First-principles data

gamma-Ni₃Mo, (010) biaxial strain, ε = -2.4% | SOGGA11 | density of electronic states g(E) within roughly 0.2 eV on either side of the Fermi level: 0.988 states/eV per atom
YNiSb in F-43m, +0.8% biaxial strain in the (001) plane | PET-MAD-S 1.6 (machine-learned potential) | mean atomic volume: 21 Å^3/atom [observed: unstrained YNiSb (F-43m): volume = 20.96 Å³/atom (diffraction)]
Ni₅Fe₂Pt in Cmmm | GGA-PBEsol | E_form: -0.1 eV atom⁻¹
NbOBr₂ in C2/m | DFT-LDA | calculated bandgap energy: 0.6 eV
SnCu₇ in Fm3̄m | r²SCAN | mean atomic volume: 13 Å^3/atom
C₄H₉NO₂S in P1̄ | r²SCAN+D3(BJ) (remark: doubtful: the cell isn't fully relaxed) | E_form: -0.4 eV atom⁻¹
GaInAg₂O₄ in P3̄m1 | M06-HF | calculated bandgap energy: 9.5 eV
ordered Bi₂S₁.₅Te₁.₅ in Cm, (0001) biaxial strain, ε = +3% | PET-OMat-S+D3(BJ) (machine-learned potential) | mean atomic volume: 30 Å^3/atom